First-principles data

orthorhombic HgCdSeTe in Pmm2, orthorhombic, Pmm2 atomic arrangement with 67% mixed pairs | SOGGA | calculated band gap 0.0 eV
hexagonal Sc3Zn4Si2 in P-62m, hexagonal | HSE06 hybrid DFT | calculated band gap 0.0 eV
orthorhombic InNaO in Pmmm, orthorhombic, at a pressure of 2.5 GPa | SevenNet-l3i5 (machine-learned potential) | volume 16 Å³ per atom
tetragonal YPd2P2 in P4/nmm, tetragonal | PET-OMat-S (machine-learned potential) | lowest optical phonon at the zone centre (negative if imaginary) 56.45 cm⁻¹
monoclinic Ti2PdNiSi4 in Pm, monoclinic | r2SCAN meta-GGA | mean distance from the Ti site to its 12 nearest neighbours 2.792 Å
cubic TaCoNiAl in F-43m, cubic | HSE12s (remark: without LO-TO splitting) | top optical phonon 311 cm⁻¹
Pt5ZnP in P4/mmm | revTPSS | density of states within about 0.2 eV of the Fermi level 0.445 states/eV per atom
Fe3Pt2Pd5 in P4/mmm | DFT-LDA (remark: doubtful) | volume 13 Å³ per atom
rhombohedral HfZr3S6Se2 in R-3m, rhombohedral | HSE06 hybrid DFT | calculated band gap 0.9 eV
rhombohedral PtFe in R-3m, rhombohedral | SevenNet-l3i5 (machine-learned potential) | elastic constant C44 63.20 GPa | Poisson's ratio (Hill average) 0.394 | longitudinal speed of sound in a polycrystal 4.242 km/s | transverse speed of sound in a polycrystal 1.774 km/s | elastic Debye temperature 246.0 K [experimental value: PtFe (L1_0, P4/mmm): Debye temperature 340 K (correlated Debye model); PtFe (P4/mmm): Poisson's ratio 0.31 (293 K, electromagnetic acoustic resonance)]
cubic BaNbO3, at a pressure of 6 GPa | optB88-vdW | density of states within about 0.2 eV of the Fermi level 0.246 states/eV per atom
orthorhombic HfTi2Ga4 in Immm, orthorhombic, at a pressure of 16 GPa | HSE06 hybrid DFT | density of states within about 0.2 eV of the Fermi level 0.311 states/eV per atom
orthorhombic MgCdB4 in Fmmm, orthorhombic | PET-MAD-S 1.6 (machine-learned potential) | shear modulus (Hill average) 84.70 GPa | Young's modulus (Hill average) 213.5 GPa | highest zone-centre vibration of the computed cell 826.3 cm⁻¹ | energy relative to the Pmmm order -7.940 meV/atom | Poisson's ratio (Hill average) 0.261 | longitudinal speed of sound in a polycrystal 7.329 km/s
TiV3C2N2 in P-6m2 | r2SCAN meta-GGA (remark: doubtful) | volume 9 Å³ per atom
chalcopyrite cadmium tin phosphide, +2% (100) biaxial strain | PET-OMat-S (machine-learned potential) | volume 27 Å³ per atom
cubic MoCoSi in F-43m, cubic | HSE06 hybrid DFT (remark: without LO-TO splitting) | top optical phonon 328 cm⁻¹
rhombohedral HgP2 in R3m, rhombohedral | rev-vdW-DF2 | energy of formation 0.0 eV per atom
tetragonal GaAl4N5 in I-4, tetragonal | r²SCAN+D4 | calculated band gap 3.9 eV
monoclinic Cs3Au2I in C2/m, monoclinic, C2/m configuration | r2SCAN meta-GGA (remark: doubtful) | hole mass (harmonic mean over directions) 2.485 m_e
tetragonal SrTi2HfO6 in P4/mmm, tetragonal | r2SCAN meta-GGA | density of states within about 0.2 eV of the Fermi level 0.468 states/eV per atom
hexagonal PtZn2Si in P63/mmc, hexagonal | DFT (PBEsol) | energy of formation -0.3 eV per atom
W2IrPt in Pmmm | RPA@r²SCAN | energy of formation -0.3 eV per atom
monoclinic CuCrTe2 in Cm, monoclinic | DFT (PBEsol) (remark: not the ground state; doubtful: it includes the strain energy of another functional's geometry) | energy of formation 0.0 eV per atom
rhombohedral Ca3Ni8In in R3m, rhombohedral, at a pressure of 5 GPa | r2SCAN meta-GGA | calculated band gap 0.0 eV